Computed values

When Lu₂Hf₃O₉ (Cm) is calculated with HSE06 hybrid DFT, the calculated E_gap is 5.4 eV. We ran PBE0 on CaThF₆ (P-6) and found that its calculated E_gap is 10.1 eV. We ran DFT (PBE) on Hf4Al3 (P6/mmm) and found that its heat of formation is -0.4 eV per atom. We ran r²SCAN+rVV10 on Ba₃TaS₅ (P6₃/mcm) and found that its average volume per atom is 25 A^3/atom. We ran r²SCAN+U+rVV10 on Mn(BF4)F2 (P21) and found that its crystallographic density Dx is 3.26 g/cm3 and its decomposition energy (negative if stable) is 24 meV/atom. We ran HSE06 hybrid DFT on CsPt₂S₃ (R-3m) and found that its calculated direct gap Eg^dir is 2.20 eV. We ran r2SCAN meta-GGA on HfZrRe4 (P-3m1) and found that its crystallographic density Dx is 16.29 g/cm3, its decomposition energy (negative if stable) is 0 meV/atom, its cohesive energy per atom is 7.46 eV per atom and its DOS at EF is 0.71 per eV per atom. When Au₃NbTe₄ (P-3m1) is calculated with r²SCAN+rVV10, the crystallographic density Dx is 9.80 g/cm3, the decomposition energy (negative if stable) is 143 meV/atom, the cohesive energy per atom is 3.63 eV per atom and the DOS at EF is 0.52 per eV per atom. We ran r2SCAN meta-GGA on AgBI4 (Cc) and found that its total magnetic moment per atom is 0.0 μB per atom. When Mn5O6 (C2) is calculated with r²SCAN+U, the heat of formation is -2.0 eV per atom. We ran r²SCAN+rVV10 on Li₂TlPS₄ (I-42m) and found that its heat of formation is -0.9 eV per atom. We ran DFT (PBE) on NaNiTiCl7 (P-1) and found that its heat of formation is -1.3 eV per atom. When AgLaOS (P4/nmm) is calculated with HSE06 hybrid DFT, the average volume per atom is 19 A^3/atom. As measured, AgLaOS (P4/nmm) has a volume of 18.74 Å³/atom (diffraction). When Y2O3 (R-3) is calculated with r2SCAN meta-GGA, the total magnetic moment per atom is 0.0 μB per atom. When CaRu2 (Fd-3m) is calculated with r2SCAN meta-GGA, the average volume per atom is 18 A^3/atom. When Na₃Hg₂ (P4₂/mnm) (non-spin-polarized) is calculated with DFT (PBE), the average volume per atom is 29 A^3/atom. Experimentally, Na3Hg2 (P42/mnm) has a volume of 28.31 Å³/atom (diffraction). When PaPt₂In (P6₃/mmc) is calculated with r2SCAN meta-GGA, the K is 166 GPa, the G is 49 GPa and the elastic modulus (E) is 135 GPa. When Na₂LiGaH₆ (Fm-3m) is calculated with DFT (PBEsol), the total magnetic moment per atom is 0.0 μB per atom. When Tl₂TiF₆ (Fm-3m) is calculated with r²SCAN+rVV10, the crystallographic density Dx is 6.28 g/cm3 and the cohesive energy per atom is 4.65 eV per atom. When L10 CrPd is calculated with DFT (PBE), the total magnetic moment per atom is 0.0 μB per atom. When NaCuHfSe₃ (Pnma) is calculated with HSE06 hybrid DFT, the calculated E_gap is 1.1 eV. As measured, NaCuHfSe3 (P21/m) has a band gap of 1.3 eV (powder, diffuse reflectance). We ran r²SCAN+U on MnMo₂O₇ (P6₃/m) and found that its average volume per atom is 20 A^3/atom. We ran r2SCAN meta-GGA on WRh6Pt2Zn (P2/m) and found that its bulk modulus is 258 GPa. We ran r²SCANh on BaCa₂Bi₂ (P-3m1) and found that its calculated direct gap Eg^dir is 2.07 eV, its calculated band-gap energy (incl. SOC) is 1.45 eV, its crystallographic density Dx is 5.18 g/cm3 and its decomposition energy (negative if stable) is -38 meV/atom.